ordered PbSe$_{0.8}$Te$_{0.2}$ (C2/m, monoclinic), -0.75% uniaxial strain along [001] / r2SCAN meta-GGA / atomic volume 30 Å³ per atom
ScIn$_{2}$N$_{3}$ (Immm, orthorhombic) / DFT (PBEsol) (remark: without LO-TO splitting) / ω$_{max}$(Γ) 519 cm⁻¹
LuZnSn$_{2}$ (P4/nmm, tetragonal) / DFT (PBEsol) / mass per unit volume 9.191 g/cm^3 / average nearest-neighbour interatomic distance 2.915 Å / unit-cell edge length a 4.261 Å / lattice parameter c 9.507 Å / average distance from the Lu site to its 12 nearest neighbors 3.149 Å
Ca$_{6}$ZrSe$_{2}$S$_{6}$ (Fm-3m, cubic) / DFT (PBEsol) / electron band mass 0.59 m₀
Sc$_{4}$MoAl$_{3}$ (I4/mmm, tetragonal) / HSE06 hybrid DFT (remark: doubtful: it includes the strain energy of another functional's geometry) / formation energy per atom -0.4 eV per atom
CaPbZr2O6 (Imm2) / DFT (PBEsol) / electron band mass 0.56 m₀
Sr$_{3}$SSe$_{2}$ (Immm, orthorhombic) / DFT (PBEsol) / formation energy per atom -2.1 eV per atom
ZrAuCu$_{4}$ (F-43m, cubic), +0.8% biaxial strain in the (111) plane / EAM (force field) / lowest zone-center optical phonon frequency (negative if imaginary) 73.73 cm⁻¹
wurtzite GaAs (P63mc), -3% biaxial strain in the (11-20) plane / r2SCAN+D3(BJ)-ATM / elastic strain energy 21.48 meV atom⁻¹ / average of the two in-plane principal stresses (tension taken as positive) -5.181 GPa
GaAl2N3 (P4/nmm), at 10 GPa / DD-r2SCANH / calculated bandgap 4.7 eV [observed: GaAl2N3 (alloy, P63mc): band gap = 4.87 eV (film, optical transmittance and reflectance)]
SnPbInI$_{7}$ (Cm, monoclinic) / TASK (remark: doubtful) / hole effective mass (harmonic mean over directions) 1.234 m₀
Ag$_{2}$GeS$_{3}$ (Cc, monoclinic), +0.5% biaxial strain in the (010) plane / r2SCAN meta-GGA / elastic strain energy 0.256 meV atom⁻¹ / average of the two in-plane principal stresses (tension taken as positive) 0.372 GPa
Ga$_{4}$Bi$_{3}$Sb (P-43m, cubic) / DFT (PBEsol) / compression modulus 44 GPa
ordered Mg$_{0.5}$Zn$_{0.5}$O (P4/nmm, tetragonal) / rMS-RPBEl / atomic volume 10 Å³ per atom
Ag$_{2}$PbTiS$_{2}$Se$_{2}$ (C2, monoclinic), on the lattice of Ag2PbSnS2Se2 / DFT (PBEsol) / average nearest-neighbour interatomic distance 2.450 Å / average distance from the Ti site to its 4 nearest neighbors 2.353 Å
Sc$_{2}$In$_{2}$YN$_{5}$ (R3m, rhombohedral) / PET-OMat-S (machine-learned potential) / compression modulus 170 GPa
Ca6InGaO2 (Fm-3m) / MACE-MPA-0 (machine-learned potential) / Debye temperature Θ$_{D}$ from the average sound velocity 353.3 K
YNbO4 (P2/c) / optB86b-vdW / hole effective mass (harmonic mean over directions) 1.780 m₀
TiPdIrAu (I-4m2, tetragonal) / SevenNet-0 (machine-learned potential) (remark: without LO-TO splitting) / ω$_{max}$(Γ) 150 cm⁻¹
ordered Hg$_{0.25}$Zn$_{0.75}$S (P-43m, cubic) / PET-OMat-S (machine-learned potential) / formation energy per atom -0.6 eV per atom
ThCr2Si2-type BaRu$_{2}$As$_{2}$ / DFT (PBEsol) / compression modulus 87 GPa
L12 MnNi$_{3}$, +0.8% biaxial strain in the (001) plane / r2SCAN meta-GGA / lowest zone-center optical phonon frequency (negative if imaginary) 209.8 cm⁻¹
Zr$_{2}$FeZn (P4/mmm, tetragonal) / r2SCAN meta-GGA / lowest zone-center optical phonon frequency (negative if imaginary) 104.9 cm⁻¹
rock-salt GaTe (Fm-3m), -1% uniaxial strain along [111] / HSE06 hybrid DFT / atomic volume 25 Å³ per atom [observed: unstrained GaTe (C2/m): volume = 29.94 Å³/atom (diffraction)]
Heusler ScPd$_{2}$Sn (Fm-3m, cubic), +3% uniaxial strain along [001], other dimensions held / r2SCAN meta-GGA / mean density of states in a window of roughly ±0.2 eV centred on E$_{F}$ 0.464 states/eV per atom / mean carrier speed at the Fermi energy 5.206 10⁵ m/s / unscreened plasma energy averaged over polarisation directions 4.483 eV / in-plane Drude plasma frequency 4.399 eV / c-axis Drude plasma frequency 4.646 eV / product of resistivity and electron mean free path, averaged over directions 14.12 10⁻¹⁶ Ω m²
AuCuGa$_{2}$O$_{4}$ (P-6m2, hexagonal), on the lattice of AgCuGa2O4 / HSE06 hybrid DFT / calculated smallest direct gap 2.952 eV
Sn5Si3 (Cm) / HSE06 hybrid DFT / lowest zone-center optical phonon frequency (negative if imaginary) 44.49 cm⁻¹
ordered Ga$_{0.75}$Al$_{0.25}$P (P-4m2, tetragonal), -0.75% biaxial strain in the (001) plane / LAK / elastic strain energy 1.355 meV atom⁻¹ / average of the two in-plane principal stresses (tension taken as positive) -1.025 GPa
HfZr$_{3}$CN$_{3}$ (P3m1, trigonal) / SevenNet-l3i5 (machine-learned potential) / lowest zone-center optical phonon frequency (negative if imaginary) 91.69 cm⁻¹
Ba$_{2}$MoO$_{4}$ (I4/mmm, tetragonal) / HSE06 hybrid DFT / formation energy per atom -2.4 eV per atom
Zn2SeTe (I-42d) / HSE06 hybrid DFT / calculated bandgap 2.2 eV [observed: ZnSe0.5Te0.5 (alloy, F-43m): band gap = 2.12 eV]
Ba$_{2}$MgIn$_{3}$ (Cm, monoclinic), at 1.5 GPa / r2SCAN meta-GGA / unit-cell edge length a 12.10 Å / b-axis length 5.174 Å / lattice parameter c 8.529 Å / mass per unit volume 5.627 g/cm^3 / average nearest-neighbour interatomic distance 3.170 Å / shortest Ba–neighbor distance in the first coordination shell 3.529 Å